First-principles data

A15 V3Sn / GAM / cell volume per atom 15.2 Å3/atom; vs experimental value: volume 15.23 Å³/atom (diffraction)
MgHg3S4 in P3m1 / LDA / cell volume per atom 23.9 Å3/atom
monoclinic In4Al2AsPSb4 in C2, no. 5 / HSE06 / cell volume per atom 30.2 Å3/atom
cubic HfCo3 intermetallic in Pm-3m, no. 221 / PET-OMat-S (machine-learned potential) / cell volume per atom 12.7 Å3/atom
monoclinic SnGe2Te6 in C2/c, no. 15 / AM05 / cell volume per atom 35.4 Å3/atom
orthorhombic cadmium manganese sulfide (CdMnS2) in Pmm2, no. 25 / r²SCAN+rVV10 (remark: not the ground state) / cell volume per atom 23.4 Å3/atom
D022 NbPd3, biaxially strained by -1.5% in the (110) plane / optB86b-vdW / cell volume per atom 15.1 Å3/atom; vs experimental value: unstrained NbPd3 (I4/mmm): volume 15.01 Å³/atom (diffraction)
KTlTeSe4 in Cm / PBEsol / cell volume per atom 28.6 Å3/atom
orthorhombic nickel antimonide (NiSb2) in Pnnm, no. 58 / LDA / cell volume per atom 20.2 Å3/atom; vs experimental value: volume 20.95 Å³/atom (diffraction)
tetragonal Pt3Pd intermetallic in I4/mmm, no. 139 / EAM (force field) / cell volume per atom 14.9 Å3/atom
BiSb3Se6 in Pm / SCAN+rVV10 / cell volume per atom 27.7 Å3/atom
monoclinic GaAlS2Se in Cm, no. 8, biaxially strained by +0.5% in the (100) plane / HSE06 / cell volume per atom 23.6 Å3/atom